First-principles data

cubic FeV2O4 in Fd-3m, #227 / optB86b-vdW / Fe spin magnetic moment ms: 3.08 μ_B / V spin magnetic moment ms: 1.47 μ_B [experiment: ordered moment = 0.85 μB (spinel, for V)]
CaZn2N2 in P-3m1, on the r2SCAN structure / DD-RSH-CAM with spin-orbit coupling / theoretical band-gap energy: 2.10 eV [experiment: band gap = 1.9 eV (crystalline CaZn2N2, powder, 300 K, optical absorption)]
monoclinic MoO2 in P21/c, #14 / BLYP / ΔHf: -2.07 eV per atom [experiment: formation enthalpy = -588.2 kJ/mol]
L21 Co2TiGa / revPBE+D3 / cell volume per atom: 11.8 Å^3/atom [experiment: volume = 12.47 Å³/atom (diffraction)]